Simulation summary

| Formula | Symmetry | System | measured | Theory | V/N [Å³ per atom] |
|---|---|---|---|---|---|
| cubic RuNiAl2 | Fm-3m | - | - | PBE | 12.8 |
| ScAlO3 | R-3c | at 15 GPa | ScAlO3 (Pnma) at ambient pressure: volume 9.30 Å³/atom (293 K, diffraction) | PET-OMat-S (machine-learned potential) | 9.1 |
| LiOsO3 | R-3c | +1.5% biaxial strain in the (0001) plane | - | PET-OMAD-S (machine-learned potential) | 9.9 |
| SnGe2SiO8 | P2/m | +1% biaxial strain in the (001) plane | - | rigid-ion Morse (force field) | 9.8 |
| MnCoPt2 | Pmmm | - | - | PET-OMat-S (machine-learned potential) | 14.1 |
| rhombohedral Zn7S4Se3 | R3m | (0001) biaxial strain, ε = +2.4% | - | PBEsol | 21.2 |
| monoclinic PNb2VO10 | Pm | - | - | r2SCAN | 13.6 |
| trigonal Ga2AlN3 | P3m1 | at a pressure of 6 GPa | - | PET-OMat-S (machine-learned potential) | 11.0 |
| trigonal Co2NiSi6 | P-3m1 | - | - | PBEsol | 12.6 |
| wurtzite CdSe | P6_3mc | - | volume 28.05 Å³/atom (diffraction) | PBE+D3 | 28.8 |
| 2H-NbSe2 | P63/mmc | -1% biaxial strain in the (0001) plane | unstrained NbSe2 (P63/mmc): volume 21.44 Å³/atom (diffraction) | PBE+D3(BJ) | 20.3 |
| tetragonal RbLaSn2O6 | P4/mmm | - | - | PBEsol | 13.6 |